Simulation summary

Task: estimate the PBE result for MgZnO2 (Pm).
Answer: average volume per atom 12 Å3/atom

Task: estimate the PET-OMat-S (machine-learned potential) result for ordered Ta0.2Nb0.8N (P-6m2) (+2% uniaxial strain parallel to [11-20]).
Answer: average volume per atom 11 Å3/atom

Q: What does PBE+D3(BJ) give for 2H beta-gallium monoselenide (remark: without LO-TO splitting)?
A: The ω_max(Γ) is 303 cm-1.
When it is measured, the highest zone-centre phonon is 306.4 cm⁻¹ (hexagonal layered (beta), single crystal, Raman scattering).

Task: estimate the HSEsol result for InGa2ScN4 (P3m1).
Answer: theoretical band gap 2.2 eV

Q: What does PET-MAD-S 1.6 (machine-learned potential) give for ordered Sc0.5In0.5N (C2/m) (remark: without LO-TO splitting)?
A: The ω_max(Γ) is 625 cm-1.

Q: What does PBEsol give for ScGaSnO5 (P2/m)?
A: The directionally averaged hole effective mass (harmonic mean) is 5.162 m₀.

Task: estimate the LDA result for wurtzite gallium monoarsenide (biaxially strained by +2.4% in the (0001) plane).
Answer: energy relative to the unstrained structure 13.38 meV atom⁻¹ and mean biaxial stress (tension positive) 3.829 GPa

Q: What does PET-OMat-S (machine-learned potential) give for ordered CdSe0.5Te0.5 (R3m) (biaxially strained by +1.5% in the (0001) plane)?
A: The softest optical mode frequency at q = 0 (negative if unstable) is 31.76 cm-1.